Simulation summary

Formula; Space group; Method; Volume [A^3/atom]; measured
tetragonal Ba2CuWO6; I4/mmm, No. 139; r²SCAN+rVV10; 13.3; Ba2CuWO6 (I4/m): volume 13.37 Å³/atom (diffraction)